Computed values

LDA gives orthorhombic Ga$_4$Tl$_3$RbSe$_4$Te$_4$ (C222, no. 21) a computed energy gap of 0.69 eV. HSE06@PBE predicts that 2H-SiC(10$\bar{1}$0) surface (P6$_3$mc, no. 186) (film thickness: 5.4 Å, termination: H) has a computed energy gap of 4.47 eV. In the lab, bulk SiC (2H, P63mc) shows a band gap of 3.2 eV. PBE predicts that tetragonal GaIn$_2$As$_3$(1 0 0) surface (I$\bar{4}$m2, no. 119) (8.4-Å-thick slab) has a computed energy gap of 0.87 eV. PBEsol predicts that orthorhombic PbSO$_3$(0 0 1) surface (Pnma, no. 62) (6.8-Å-thick slab) has a computed energy gap of 3.44 eV. SCAN gives a thin film exposing the (001) face of Ta$_3$Ge$_2$Si$_4$ (~13 Å thick ({0001} of the parent hexagonal lattice), outermost Si replaced by Pt) a computed energy gap of 0.00 eV. HSE06 predicts that a two-dimensional crystal of rhombohedral BiSbSTe$_2$ (R3m, no. 160) (number of layers: 1) (remark: doubtful: the step to a band edge, which was taken from another method's bands, may not hold here) has a computed energy gap of 1.72 eV. PBEsol gives cubic CoFeNbSi (F$\bar{4}$3m, no. 216) a computed energy gap of 0.00 eV. HSE06 predicts that rhombohedral Ga$_3$ScO$_6$ (R3, no. 146) has a computed energy gap of 4.81 eV. HSE06@PBE gives rhombohedral ordered Si$_{2.5}$Ge$_{0.5}$N$_4$ (R$\bar{3}$m, no. 166) a computed energy gap of 3.63 eV. PBE gives rock-salt GaP (Fm$\bar{3}$m, no. 225) a computed energy gap of 0.00 eV. In experiments on GaP (phase not stated), the band gap is 2.26 eV (near room temperature). LDA gives the (110) surface of cubic BAs (F-43m) (8.5 Å film) a computed energy gap of 0.44 eV. Experimentally, BAs (cubic, F-43m) has a band gap of 2.1 eV (single crystal, (110) face, approximate, interior of cleaved surface, p-type, possible tip-induced band bending, scanning tunnelling spectroscopy). HSE06@PBE predicts that trigonal PdRb$_2$C$_2$(11$\bar{2}$0) surface (P$\bar{3}$m1, no. 164) (10.7-Å-thick slab) has a computed energy gap of 2.01 eV. Experimentally, PdRb2C2 (P-3m1) has an optical gap of 2.77 eV (at the absorption edge's inflection point, at an unstated temperature, by diffuse reflectance, on a powder). PBE predicts that the (100) surface of PbSnS2 (C2/m) (14.4 Å film) (remark: doubtful: so small a gap may close between the k-points) has a computed energy gap of 0.07 eV. As measured, bulk PbSnS2 (Pnma) has an optical gap of 1.05 eV. HSE06@PBE predicts that the (111) surface of cubic SrF2 (Fm-3m) (13.5 Å film) has a computed energy gap of 8.34 eV. HSE06@PBE predicts that the (010) surface of Li3Al2GaO6 (C2/m) (8.5 Å film) has a computed energy gap of 5.12 eV. HSE06@PBE gives monoclinic ZnSiPAs(0 1 0) surface (Cc, no. 9) (3.9-Å-thick slab) a computed energy gap of 2.02 eV.